DFT results

Within BEEF-vdW, the monoclinic Al4 Nb1 Ni2 Ta1 (010) surface (Cm) (thickness t = 3.8 Å) is found to have a work function φ of 4.38 eV.
In substituting for Cd (InCd) in trigonal Al2 Cd1 O6 Sn1 (P-3m1) (1 in every 4 substituted) was studied in GGA-PBEsol, where its substitution energy E_sub equals -2.62 eV.
W substituting for Ru (WRu) in tetragonal Al3 Ru2 (I4/mmm) (1 in every 10 substituted) was studied in GGA-PBEsol, where its substitution energy E_sub equals 2.23 eV.
Within HSE, In substituting for Ge in kesterite Cu2ZnGeS4 (I-4) (1 in 4) is found to have a calculated maximum gap around the Fermi energy of 1.773 eV and a calculated energy of the lowest unoccupied state relative to the highest occupied state of 0.000 eV. When undoped Cu2ZnGeS4 (I-4) is measured, the band gap is 2.25 eV (single crystal, spectroscopic ellipsometry at room temperature).